Computed values

Cu3Sn2Pb (R32, #155) by PBEsol (remark: without LO-TO splitting) -> maximum zone-center phonon frequency (no LO-TO splitting) 219 1/cm
ordered Zn0.625Hg0.375S (P3m1, #156), fixed Cd5Hg3S8 cell by PBEsol (remark: without LO-TO splitting) -> maximum zone-center phonon frequency (no LO-TO splitting) 280 1/cm
ordered Sc0.4In0.4Al0.2N (R3m, #160) by PET-OMat-S (machine-learned potential) (remark: without LO-TO splitting) -> maximum zone-center phonon frequency (no LO-TO splitting) 642 1/cm
1T-TaS2 (P-3m1, #164) by rVV10 (remark: without LO-TO splitting) -> maximum zone-center phonon frequency (no LO-TO splitting) 359 1/cm; vs observed: TaS2 (2H, P63/mmc): highest zone-centre phonon = 404 cm⁻¹ (single crystal, 300 K, Raman spectroscopy)
Nb4AsP3 (C2), -0.75% biaxial strain in the (001) plane by r2SCAN (remark: without LO-TO splitting) -> maximum zone-center phonon frequency (no LO-TO splitting) 400 1/cm
CoZn2Al6 (P-62m, #189) by SevenNet-0 (machine-learned potential) (remark: doubtful: it relaxed to a cell whose proportions differ from the given one's by over 8%; without LO-TO splitting) -> maximum zone-center phonon frequency (no LO-TO splitting) 261 1/cm
SiCl3 (R-3, #148), at 8 GPa by LDA (remark: without LO-TO splitting) -> maximum zone-center phonon frequency (no LO-TO splitting) 665 1/cm
ordered TiSSe0.5Te0.5 (P3m1, #156), fixed Hf2S2SeTe cell by rVV10 (remark: without LO-TO splitting) -> maximum zone-center phonon frequency (no LO-TO splitting) 280 1/cm
cubic Mg2Ge by HSE06 (remark: without LO-TO splitting) -> maximum zone-center phonon frequency (no LO-TO splitting) 259 1/cm
GeSe (R-3m, #166) by r²SCAN+rVV10 (remark: without LO-TO splitting) -> maximum zone-center phonon frequency (no LO-TO splitting) 258 1/cm; vs observed: GeSe (gamma, hexagonal layered, P63mc): highest zone-centre phonon = 269 cm⁻¹ (Raman spectroscopy)
LiIrBi2O6 (R3, #146) by PET-OMat-S (machine-learned potential) (remark: without LO-TO splitting) -> maximum zone-center phonon frequency (no LO-TO splitting) 600 1/cm
PtNi2Si3 (P4/mmm, #123) by PET-OMat-S (machine-learned potential) (remark: without LO-TO splitting) -> maximum zone-center phonon frequency (no LO-TO splitting) 331 1/cm
ordered PbSe0.8Te0.2 (R3m, #160) by PET-OMat-S (machine-learned potential) (remark: without LO-TO splitting) -> maximum zone-center phonon frequency (no LO-TO splitting) 156 1/cm
SrHg2Si2 (I4/mmm) by HSE06 (remark: without LO-TO splitting) -> maximum zone-center phonon frequency (no LO-TO splitting) 222 1/cm
Ni3N (P6322, #182), (10-10)-plane biaxial strain: +2.4% by PET-OMAD-S (machine-learned potential) (remark: without LO-TO splitting) -> maximum zone-center phonon frequency (no LO-TO splitting) 630 1/cm
TlF (P4/nmm), at 0.5 GPa by rVV10 (remark: without LO-TO splitting) -> maximum zone-center phonon frequency (no LO-TO splitting) 201 1/cm
LaBiO4 (C2/c) by r2SCAN (remark: without LO-TO splitting) -> maximum zone-center phonon frequency (no LO-TO splitting) 625 1/cm
B3PAsSb (Cm, #8), ε_[100] = +0.8%, uniaxial by r2SCAN (remark: without LO-TO splitting) -> maximum zone-center phonon frequency (no LO-TO splitting) 752 1/cm
VPt (P4/mmm), -2% uniaxial strain along [001] by PBEsol (remark: without LO-TO splitting) -> maximum zone-center phonon frequency (no LO-TO splitting) 244 1/cm
Ti2Zr3WC3 (P3m1) by PBEsol (remark: without LO-TO splitting) -> maximum zone-center phonon frequency (no LO-TO splitting) 637 1/cm
MoSi5Ge6 (P3m1, #156) by GFN1-xTB (tight binding) (remark: without LO-TO splitting) -> maximum zone-center phonon frequency (no LO-TO splitting) 340 1/cm
Hg3SbS4 (P-43m, #215) by PET-OMAD-S (machine-learned potential) (remark: without LO-TO splitting) -> maximum zone-center phonon frequency (no LO-TO splitting) 220 1/cm
Y2LuAlO (P4/mmm, #123), at 5 GPa by HSE06 (remark: without LO-TO splitting) -> maximum zone-center phonon frequency (no LO-TO splitting) 459 1/cm
ordered Zr0.75Ti0.25Se0.5Te1.5 (P2/m, #10), (001)-plane biaxial strain: +1% by rVV10 (remark: without LO-TO splitting) -> maximum zone-center phonon frequency (no LO-TO splitting) 224 1/cm